Simulation summary

1. CuCsSe (space group Cmcm), (1 0 0) surface, t_film = 5.4 Å: mBEEF IP 2.31 eV
2. LuCaNaH₆ (space group P6̄), Heᵢ⁰, supercell of 27 atoms: HSE06 calculated maximum bandgap in the neighbourhood of the Fermi energy 4.247 eV, calculated highest occupied to lowest unoccupied eigenvalue gap 4.247 eV
3. Ba3Hf3As5P (space group Cm): GGA-PBEsol bulk modulus B_0 71 GPa
4. Cd₆MgSeTe₆ (space group R3m): r²SCAN lattice constant a 4.580 Å, unit-cell parameter c 78.56 Å
5. Ag₄Pt₇IrZr₄ (space group Immm), intermediate pair: r2SCAN+SOC density of states within about 0.4 eV of the Fermi energy 0.367 states/eV per atom
6. Ag₂AsSe₃ (space group Imm2), (0 1 0) surface, t_film = 12.0 Å: GGA-PBEsol work function 5.23 eV
7. BiCuSrSe₃ (space group P1̄), Xeᵢ⁰, 36-site supercell, all Δμ = 0 relative to the elemental phases: r²SCAN formation energy E_f 2.14 eV
8. W₄TaTi₃ (space group Cmm2): GGA-PBEsol density of states within about 0.2 eV of the Fermi energy 1.173 states/eV per atom
9. Ti₂MgC (space group R3̄m), (112̄0) surface, t_film = 6.1 Å: AM05 work function 2.73 eV
10. CdCN2 (space group R-3m), Be substituting for Cd, 1 in 13: r2SCANh calculated maximum bandgap in the neighbourhood of the Fermi energy 3.518 eV, calculated highest occupied to lowest unoccupied eigenvalue gap 3.518 eV
11. SrMn2F6 (space group C2/m), (010) surface, 6.1 Å film: r2SCAN+rVV10 (remark: not the ground state) E_vac − E_CBM 1.88 eV
12. ordered Rb₀.₂K₀.₈F, thin film exposing the (110) face, around 11 Å thick, {321} surface in the parent cubic setting, substitutional Na on the outermost K sites: HISS E_vac − E_CBM 0.96 eV
13. CaMn4Al8 (space group I4/mmm): r2SCAN+rVV10 (remark: not the ground state; doubtful) density of states within about 0.4 eV of the Fermi energy 0.646 states/eV per atom
14. Pd₃Ba₄ (space group I4̄3d), Au_Pd, 1 out of 12: HSE06 (remark: doubtful: it includes the strain energy of another functional's geometry) substitution energy E_sub 0.03 eV
15. B3 BeSe: r²SCAN orientationally averaged effective hole mass (harmonic average) 0.369 m₀
16. Au₄Pd₂Sr (space group I4/mmm), (1 0 0) surface, t_film = 7.0 Å: GGA-PBEsol surface energy σ 1.15 J m⁻²
17. Ga₂PtRhCa (space group P4/nmm), (1 0 0) surface, t_film = 6.4 Å: v2-sregTM work function 4.15 eV
18. TiWHf₂O₈ (space group Pm), Cl_O (site 6 of 8), 1 out of 16: BEEF-vdW (remark: doubtful: it includes the strain energy of another functional's geometry) substitution energy E_sub 3.08 eV
19. Al₂Ag₂Sr (space group P4/nmm): GGA-PBEsol lowest optical phonon frequency at Γ (imaginary shown as negative) 56.44 cm-1
20. InNaSe₂ (space group R3̄m): HSE06 V/N 24.1 Å³ per atom; vs experiment: volume 23.79 Å³/atom (diffraction)
21. CoPt3 (space group P4/mmm), (110) surface, 7.7 Å film: GGA-PBEsol surface energy σ 2.37 J m⁻²
22. MoNb₄Ta₄ (space group I4/mmm), (1 0 0) surface, t_film = 9.8 Å: HSE12 density of states within about 0.2 eV of the Fermi energy 0.679 states/eV per atom
23. Pd₂CaSb (space group Pnma): PET-OMat-S (machine-learned potential) G_Hill 25.30 GPa, Young's modulus E in the Hill approximation 68.51 GPa, Poisson's ratio from the Hill-averaged bulk and shear moduli 0.354, speed of sound (longitudinal, polycrystalline) 3.934 km/s, polycrystalline transverse sound velocity 1.871 km/s, Debye temperature derived from elastic moduli 225.3 K
24. AsSeCl (space group C2/m), sheet, 2 layers: rVV10 calculated energy gap 1.10 eV